Formula; Space group; System; Theory; Remark; Calculated electronic band gap [eV]; measured
TiMnPd6; P4/mmm; at 10 GPa; DFT-r2SCAN; -; 0.0; -
MnIrCoGe; F-43m; -; TPSS; -; 0.0; -
C₁₀H₂Cl₂O₂S₂; P2₁/c; P = 8 GPa; optB86b-vdW; -; 0.2; -
TiAu₄; I4/m; biaxially strained by -2% in the (001) plane; PBEsol+DMFT; -; 0.0; -
PbSnTe₂; P4/mmm; -; revTPSS; doubtful: the gap is so narrow that the bands may be crossed or inverted; 0.1; -
InSeCl₇; P1; P = 2 GPa; r2SCAN0; -; 5.1; -
ordered Ta₁.₅Nb₀.₅O₅; Cm; +1.6% (001) biaxial strain, out-of-plane dimension fixed; GW (G0W0@r2SCAN); -; 3.1; -
CsCuF₆; R3̄; biaxially strained by +0.5% in the (101̄0) plane; DFT-HSE06; -; 2.9; -
Ca₄ZnSn₂; R3̄m; -; HSE12s; -; 0.0; -
C6H4S4; P-1; -; r2SCAN+D3(BJ); -; 1.8; -
cubic perovskite TlMnF₃; -; uniaxial strain ε = -2% along [001]; DFT-HSE06; -; 4.2; -
CaBNO₅; P3₁21; -; r2SCAN0; -; 6.3; -
YWN₃; P2₁/m; -; DFT-r2SCAN; -; 1.7; -
TaP; I4₁md; biaxially strained by -1.5% in the (100) plane; DFT-HSE06; -; 0.0; unstrained TaP (I41md): band gap 0 eV (metallic, no gap)
SnBrCl; Cmmm; -; HSE06@PBE; -; 2.2; -
SrZrO3; Pnma; +2.4% uniaxial strain along [100]; CAM-B3LYP; -; 8.5; -
InSb; Cmcm; +1% biaxial strain in the (010) plane; DFT-HSE06; -; 0.0; unstrained InSb (F-43m): band gap 0.16 eV
ordered AgCl₀.₅I₀.₂₅Br₀.₂₅; Fmm2; -; evGW0@PBEsol; -; 2.1; -
KVBr₆; F4̄3m; -; HSEsol; -; 1.2; -
ordered Cu₂GeTe₀.₅S₀.₅Se₂; Cm; -3% (010) biaxial strain, out-of-plane dimension fixed; DFT-r2SCAN; -; 0.2; -
Ti₂RuNiBi₂; I4̄2d; biaxially strained by +0.8% in the (001) plane; r2SCAN+SOC; -; 0.4; -
C₁₀H₄Bi₂S₂; P2₁/c; biaxially strained by +2% in the (001) plane; HSE06+D3(BJ); doubtful; 0.5; -
Sr2Sc2O5; P4/mmm; -2.25% biaxial strain in the (100) plane, other dimensions held; DFT-r2SCAN; -; 2.5; -
C₆H₂₃N₃NiO₇Te; P1̄; -; PBEsol+SOC; -; 0.6; -